When NiSi (B31 (MnP type), Pnma) at ambient pressure is measured, the density is 5.86 g/cm³. When NiSi (orthorhombic Pnma) is measured, a = 5.186, b = 3.331 Å (Pnma setting, powder XRD, on the paper's own axes). Within PBEsol, MnP-type NiSi (Pnma) (at 2.5 GPa) is found to have an a of 5.093 Å, a b lattice parameter of 3.345 Å, a unit cell dimension c of 5.470 Å, a density ρ of 6.185 g/cc, an avg. NN distance r$_{NN}$ of 2.258 Å and a minimum first-shell coordination distance d$_{min}$ of Si of 2.258 Å.

Experiment gives V3Ge (Pm-3n) a = 4.783 Å (Cr3Si type). A15 V$_{3}$Ge was studied in r²SCAN, where its a equals 4.736 Å, its density ρ equals 7.051 g/cc and its avg. NN distance r$_{NN}$ equals 2.438 Å.